Crystal	Space group	System	Theory	Remark	Volume [Å³/atom]	observed
CdAs	Fm-3m	-	DFT-PBE	-	22.5	-
GeSi2N4	Imma	ε_biax = +1.6% in the (001) plane	SevenNet-l3i5 (machine-learned potential)	-	9.2	-
PbCaHf2O6	P4/mmm	-	DFT-PBEsol	-	13.6	-
B11 ZrAg	P4/nmm	-0.5% biaxial strain in the (100) plane	PET-OMAD-S (machine-learned potential)	-	19.3	unstrained ZrAg (P4/nmm): volume 19.85 Å³/atom (diffraction)
HfCrN2	P4/mmm	-	DFT-PBE	-	10.6	-
α-elemental tin	Fd-3m	ε_biax = +1.5% in the (001) plane	DFT (LDA)	-	34.8	unstrained Sn (Fd-3m): volume 34.19 Å³/atom (diffraction)
Zn5MgO6	R3	ε_biax = +1.5% in the (10-10) plane	MACE-MPA-0+D3(BJ) (machine-learned potential)	-	12.3	-
rhombohedral barium titanium oxide	R3m	-3.6% uniaxial strain parallel to [1-100]	SevenNet-l3i5 (machine-learned potential)	-	13.4	unstrained BaTiO3 (R3m): volume 12.84 Å³/atom (diffraction)
CdAgHf2	P4mm	ε_biax = +3% in the (001) plane	DFT-PBEsol	-	20.2	-
lautite (CuAsS)	-	ε_biax = -0.5% in the (010) plane	DFT-r2SCAN	-	19.2	unstrained CuAsS (Pnma): volume 19.37 Å³/atom (diffraction)
MoWSe4	P-6m2	ε_biax = +1.5% in the (0001) plane	GFN1-xTB (tight binding)	-	19.9	-
In9Ni2K	P6/mmm	ε_biax = +2% in the (11-20) plane	DFT-PBEsol	-	24.1	unstrained In9Ni2K (P6/mmm): volume 23.64 Å³/atom (293 K, diffraction)
WCrN2	P-6m2	ε_biax = -0.5% in the (0001) plane	PET-OMat-S (machine-learned potential)	-	9.5	-
beta-gallium monotelluride	-	-	DFT (LDA)	-	29.3	GaTe (C2/m): volume 29.94 Å³/atom (diffraction)
orthorhombic perovskite barium lead oxide	-	ε_biax = +1.6% in the (001) plane	DFT-PBE	-	16.9	unstrained BaPbO3 (Imma): volume 15.44 Å³/atom (diffraction)
Al2Sc3Y2N7	Imm2	-	DFT-PBE	-	11.7	-
Nb2FeNaO6	P4/mmm	pressurized to 10 GPa	DFT-PBE	-	11.9	-
Zn5S4Se	R3m	at 3 GPa	DFT-PBEsol	-	19.1	-
Ru2TiTa	P4/mmm	ε_biax = +3% in the (100) plane	DFT (LDA)	-	15.0	-
NbMo3N4	P-6m2	+1% biaxial strain in the (0001) plane	PET-OMat-S (machine-learned potential)	-	10.5	-
HgZn4S3Se2	Cm	-1% biaxial strain in the (0001) plane	Stillinger-Weber (force field)	-	21.7	-
Zn9Co2Ca	P6/mmm	ε_biax = -1.2% in the (0001) plane	DFT-PBEsol	-	14.5	-
Ni3Y2LuSb3	P3m1	+1% uniaxial strain parallel to [11-20]	PET-MAD-S 1.6+D3(BJ) (machine-learned potential)	-	20.5	-
BaMnSb2	I4/mmm	-	MACE-MPA-0 (machine-learned potential)	not the ground state	30.8	volume 31.22 Å³/atom (diffraction)